First-principles data

DFT (r2SCAN) gives Mg2HgZnS4 [I-42m] a lattice contribution to the thermal conductivity at 300 K, maximized over direction (Boltzmann equation, r2SCAN functional) of 4.36 W/(m·K).
r2SCAN+rVV10 gives Cd4SiSe6 [Cc] a lattice contribution to the thermal conductivity at 300 K, maximized over direction (Boltzmann equation, r2SCAN functional) of 1.07 W/(m·K).
DFT (r2SCAN) predicts that C-type lutetium pyrosilicate has a lattice contribution to the thermal conductivity at 300 K, maximized over direction (Boltzmann equation, r2SCAN functional) of 11.34 W/(m·K).
DFT (r2SCAN) predicts that orthorhombic barium bismuth selenide BaBiSe3 [P212121, no. 19] has a lattice contribution to the thermal conductivity at 300 K, maximized over direction (Boltzmann equation, r2SCAN functional) of 0.52 W/(m·K).
r2SCAN+rVV10 gives 2H-PbI2 [P-3m1] (temperature: 300) a lattice contribution to the thermal conductivity at 300 K, maximized over direction (Boltzmann equation, r2SCAN functional) of 1.00 W/(m·K), a κL (avg., isotopically pure, 300 K, r2SCAN-BTE) of 0.83 W/(m·K), a relative weight of four-phonon processes in the scattering of heat-conducting phonons at 300 K (r2SCAN Boltzmann transport) of 18.6 %, a phonon mean free path at which the normalized cumulative κL reaches 0.5 (BTE with r2SCAN, T = 300 K) of 12.6 nm, a lattice contribution to the thermal conductivity along a at 300 K (Boltzmann transport, r2SCAN functional) of 1.00 W/(m·K) and a lattice thermal conductivity along the b axis at 300 K (BTE, r2SCAN) of 1.00 W/(m·K).
As measured, InGeTe3 (R-3) has a thermal conductivity of 0.75 W/(m K) (polycrystal, 95% dense, 295 K, laser flash) and a thermal conductivity of 1.083 W/(m K) (polycrystal, 300 K, less the electrons' part, total conductivity less the Wiedemann-Franz electronic part). r2SCAN+rVV10 gives rhombohedral InGeTe3 [R-3, no. 148] (temperature: 300) a lattice contribution to the thermal conductivity at 300 K, maximized over direction (Boltzmann equation, r2SCAN functional) of 2.28 W/(m·K), a relative weight of four-phonon processes in the scattering of heat-conducting phonons at 300 K (r2SCAN Boltzmann transport) of 6.3 %, a phonon mean free path at which the normalized cumulative κL reaches 0.5 (BTE with r2SCAN, T = 300 K) of 36.5 nm, a lattice contribution to the thermal conductivity along a at 300 K (Boltzmann transport, r2SCAN functional) of 2.28 W/(m·K), a lattice thermal conductivity along the b axis at 300 K (BTE, r2SCAN) of 2.28 W/(m·K) and a κph ∥ c (300 K, BTE, r2SCAN) of 0.71 W/(m·K).
r2SCAN+rVV10 predicts that rhombohedral sodium indium sulfide NaInS2 [R-3m, no. 166] has a lattice contribution to the thermal conductivity at 300 K, maximized over direction (Boltzmann equation, r2SCAN functional) of 3.80 W/(m·K).
r2SCAN+rVV10 predicts that Nb2S9 [P-1] has a lattice contribution to the thermal conductivity at 300 K, maximized over direction (Boltzmann equation, r2SCAN functional) of 5.81 W/(m·K).